Formula; Space group; Case; Functional; Remark; Result; experiment
Ta₂Mn₃Cu; P6₃/mmc; -; r2SCAN meta-GGA; -; volume 14.2 Å³ per atom; -
Y2NiBi4; Pccm; -; r2SCAN+rVV10; -; theoretical band gap 0.00 eV; -
W₂MnB₂; P4/mbm; double counting: fixed, kelvin: 600; PBEsol+DMFT at 600 K with a fixed double counting; -; magnetic ions' share of the states at the poorer edge of the gap by DMFT, taken as 0 if there is no gap or a wide band sets it 0.00 %; -
ZnSnWSe₅; P3m1; -; r2SCAN+rVV10; -; "density 6.80 g/cm³; energy above competing phases 226 meV/atom; cohesive energy 3.76 eV/atom; states at Fermi level 0.19 per eV per atom"; -
Sc2Si; Pmma; -; r2SCAN meta-GGA; -; "density 3.20 g/cm³; energy above competing phases 35 meV/atom; cohesive energy 4.93 eV/atom; states at Fermi level 0.57 per eV per atom"; -
Y₄Sc₅Zr₂Rh₉B₁₆; R-3m; -; r2SCAN meta-GGA; -; theoretical band gap 0.00 eV; -
NaOsO3; Pnma; -; r2SCAN meta-GGA; -; net moment 0.00 μB per atom; -
β-FeB; -; -; r2SCAN meta-GGA; -; "density 6.81 g/cm³; energy above competing phases 20 meV/atom; states at Fermi level 0.42 per eV per atom"; density = 6.75 g/cm³
Tl2W2O7; P21/c; -; r2SCAN meta-GGA; -; volume 15.4 Å³ per atom; -
Co13Ni10B6; Fm-3m; -; r2SCAN meta-GGA; -; energy of formation -0.11 eV per atom; -
Ba₂WPN₅; Pm; -; r2SCAN meta-GGA; -; net moment 0.00 μB per atom; -
Co₄Ni₈CuZn₃; Pm-3m; -; r2SCAN meta-GGA; -; energy of formation -0.01 eV per atom; -
Ba4TeS5; C2/m; -; r2SCAN+rVV10; -; energy of formation -1.83 eV per atom; -
CoPdTiO₆; P312; -; r2SCAN+U; -; theoretical least direct gap 0.84 eV; -
HfTi₃N; Pmn2₁; -; r2SCAN+DMFT at 600 K with a fixed double counting, paramagnetic; -; "paramagnet's gap by DMFT 0.0 eV; mass enhancement by DMFT 1.13; electronic heat capacity coefficient γ by DMFT, per formula unit 8.1 mJ/(mol K²); largest instantaneous local moment along one axis by DMFT 1.58 μB; paramagnet's largest lasting local moment along one axis by DMFT 0.10 μB"; -
RuCu₃Si₃; P-3m1; -; r2SCAN meta-GGA; -; energy of formation -0.09 eV per atom; -
Ca2Si; Fm-3m; -; r2SCAN meta-GGA; -; energy of formation -0.55 eV per atom; Ca2Si (Pnma): formation enthalpy = -168 kJ/mol, or -0.5804 eV/atom (powder, 298 K, Knudsen effusion mass spectrometry and microbalance)
MnHfO₃; R-3; -; r2SCAN meta-GGA; -; "shear modulus 55 GPa; Young's modulus 148 GPa"; -
Co3Se4; C2/m; (20-1) surface; r2SCAN meta-GGA; -; surface energy 0.41 J/m²; -
Sc₂CHF; P-3m1; -; r2SCAN+rVV10; -; "density 3.57 g/cm³; energy above competing phases 1 meV/atom; cohesive energy 5.62 eV/atom"; -
Ta₃SiBi₂; Cm; -; r2SCAN meta-GGA; -; net moment 0.00 μB per atom; -
LaFe3O6; Pna21; -; r2SCAN+U+rVV10; -; net moment 0.00 μB per atom; -
BaCu₆Ga₆; P4/mbm; -; r2SCAN meta-GGA; -; net moment 0.00 μB per atom; -
Sr₇CoRh₂; Cmc2₁; -; r2SCAN meta-GGA; -; "density 4.13 g/cm³; energy above competing phases 157 meV/atom; cohesive energy 2.82 eV/atom; states at Fermi level 0.45 per eV per atom"; -
TlAgZn₂O₄; R-3m; -; HSE06 hybrid DFT; -; theoretical band gap 1.31 eV; -
FeTaO₄; Cm; -; HSE06 hybrid DFT; -; theoretical band gap 3.51 eV; -
InAlSi2S6; P1; -; r2SCAN meta-GGA; -; "shear modulus 18 GPa; Young's modulus 45 GPa"; -
Mn₂Pt₂AlSi; P2₁/m; -; r2SCAN meta-GGA; -; energy of formation -0.73 eV per atom; -
half-Heusler MnPtSb; -; -; r2SCAN meta-GGA; -; "largest atomic moment 4.12 μB; magnetisation 0.81 T; size of the spin polarisation at Fermi level 43 %; lead of parallel spins over the best other order 125 meV per magnetic atom"; ordered moment = 4.02 μB (half-Heusler, for Mn, spin moment only, XMCD sum rules), saturation magnetisation = 0.691 T (bulk value, approximate)
Ag₂CdSiTe₂Se₂; C2; -; r2SCAN+rVV10; the crystal is unstable; energy to give off solid Se 0.51 eV per Se atom; -
Mn₂Sn₂O₅; P-1; -; r2SCAN+U+rVV10; -; theoretical least direct gap 1.62 eV; -
Ni₉Ge; P4/mmm; -; r2SCAN meta-GGA; -; energy of formation -0.09 eV per atom; -